DFT results

At the DFT (LDA) level, Cl6 In1 K3 (Fm-3m) (under 3 GPa pressure) (remark: doubtful) shows a hole mass (harmonic mean over directions) of 1.569 m_e.
At the DFT-PBE level, Sb1 Sn1 V6 (Pm-3) ((110) in-plane biaxial strain of -2%) shows a density of states within about 0.2 eV of the Fermi level of 0.971 states/eV per atom, an energy relative to the unstrained cell of 10.07 meV/atom and a mean in-plane stress, positive in tension of -5.292 GPa.
At the DFT-r2SCAN level, Al4 Cu2 Ni1 Pt1 (Pmmm) shows a volume of 13 Å³ per atom.
According to DFT-PBE, Ag2 Cu1 In1 (P3m1) has a volume of 18 Å³ per atom.
According to DFT-PBEsol, Ge2SSe (P1) has a mean electron mass of 0.26 electron masses.
As measured, Hg1 Te1 (zinc blende, F-43m) has a highest zone-centre phonon of 116 cm⁻¹ (film, 1.5 K, resonant Raman scattering). According to DFT-PBE, Hg1 Te1 (P3221) (remark: without LO-TO splitting) has a top optical phonon of 168 cm⁻¹.
At the AM05 level, MgY2Se4 spinel shows an energy of formation of -1.7 eV per atom.
At the LAK level, N3 V2 W1 (P-62c) shows a calculated band gap of 0.0 eV.
According to DFT (LDA), a two-dimensional structure of Bi3 O4 has a density of states within about 0.2 eV of the Fermi level of 0.167 states/eV per atom.
According to DFT-PBEsol, GaAl2N3 (C222) (remark: doubtful) has a mean electron mass of 0.31 electron masses.
According to DFT-r2SCAN, Ge1 Ni3 Si2 (Pm) (uniaxially strained by -2% along [001]) has a longest distance from Ni to its first shell of neighbours of 2.747 Å and a mean transverse strain of 1.060 %.
According to MACE-MPA-0 (machine-learned potential), La1 Nb1 O6 Sr2 (Pmm2) has a volume of 18 Å³ per atom.
According to rev-vdW-DF2, ordered W0.5Mo0.5Se0.5Te1.5 (P3m1) (under 3 GPa pressure) has a lowest optical phonon at the zone centre (negative if imaginary) of 33.40 cm⁻¹.
At the BLYP level, Pb2CoZnS4 (P4/mmm) (at 1 GPa) shows a density of states within about 0.2 eV of the Fermi level of 0.551 states/eV per atom, a spin polarisation near the Fermi level of -71.64 % and a largest spin moment on one atom of 1.291 μB.
At the DFT-PBEsol level, Ni1 Pd1 Si2 (P4mm) (under 4.5 GPa pressure) shows a density of states within about 0.2 eV of the Fermi level of 0.277 states/eV per atom and a mean Fermi velocity of 6.424 10⁵ m/s.
At the EAM (force field) level, Co3 Cu4 Ni1 (C2) (under biaxial strain of +1% in the (100) plane, other dimensions fixed) shows an energy relative to the unstrained cell of 2.254 meV/atom and a mean in-plane stress, positive in tension of 3.047 GPa.